Computed values

DFT (PBE) predicts that FeNb2TaC2 (#194) has a highest spin magnetic moment among all atomic sites of 1.900 μB.

PET-MAD-S 1.6 (machine-learned potential) predicts that YGaN2 (P-4m2) has a V/N of 14.6 A^3/atom.

vdW-DF-C09 gives RbCsH2 (#123) a V/N of 24.2 A^3/atom.

Experiment gives unstrained AlTa3C2 (P63/mmc) a volume of 13.32 Å³/atom (293 K, diffraction). MACE-MPA-0 (machine-learned potential) predicts that AlTa3C2 (#194) (+3.6% biaxial strain in the (0001) plane) has a V/N of 13.7 A^3/atom.